Calculated properties

cubic boron arsenide
functional: r²SCAN
harmonic mean of the directional hole effective masses: 0.218 mₑ

monoclinic SnMg2Si2O8 in C2/m, No. 12
functional: r²SCAN
cell volume per atom: 10.1 A^3/atom

VPO5 in P4/nmm, started as P4/nmm
functional: GGA-PBEsol
Hill shear modulus: 33.17 GPa
polycrystalline Young's modulus (Hill): 81.88 GPa
C11: 256.8 GPa
C12: 86.58 GPa
C13: 15.96 GPa

trigonal TiIn2F6 in P-3m1, No. 164, uniaxially strained by +2.4% along [1-100]
functional: TM
calculated smallest direct gap: 2.976 eV

K2LiScBr6 in P4/mcc
functional: mTASK
calculated VBM–CBM gap: 3.79 eV

InGaSSe, sheet
functional: HSE06@PBE
CBM depth below vacuum: 3.38 eV

tetragonal hafnium germanate in I41/a, No. 88
functional: GW (G₀W₀@r2SCAN)
calculated VBM–CBM gap: 6.61 eV

orthorhombic vanadium carbide in Cmcm, No. 63
functional: GGA-PBEsol
cell volume per atom: 8.2 A^3/atom
measured: VC (Fm-3m): volume = 9.14 Å³/atom (diffraction)

BeHg3S4 in P-43m, at 0.5 GPa
functional: GGA-PBEsol
harmonic mean of the directional hole effective masses: 0.869 mₑ
median optical excitation energy: 3.983 eV

orthorhombic C4H6I2N2Zn in Cmcm, No. 63
functional: HSE06+D3(BJ)
remark: without LO-TO splitting
top zone-centre optical mode: 3178 1/cm

orthorhombic ordered W0.75Mo0.25Se1.5Te0.5 in Pmm2, No. 25
functional: optB88-vdW
remark: doubtful
harmonic mean of the directional hole effective masses: 0.629 mₑ

NiAs-type NbS in P63/mmc
functional: PBEsol+DMFT
largest lasting magnetic moment of any d shell in the paramagnetic regime: 0.136 Bohr magnetons
maximum equal-time d-shell moment: 1.694 Bohr magnetons
quasiparticle mass renormalization: 1.126

IrSbP in P21/c, +1.6% biaxial strain in the (001) plane, other dimensions held
functional: r²SCAN
electron band mass: 0.46 mₑ

Bi2S3 in R-3c
functional: HSE
cell volume per atom: 27.9 A^3/atom
measured: Bi2S3 (Pnma): volume = 25.35 Å³/atom (diffraction)

orthorhombic ordered Zr3Co2Si1.5Ge1.5 in Amm2, No. 38
functional: HSE
calculated VBM–CBM gap: 0.00 eV

Ag5PO4F2 in Amm2, -1.5% uniaxial strain along [100]
functional: SevenNet-l3i5+D3(BJ) (machine-learned potential)
cell volume per atom: 14.0 A^3/atom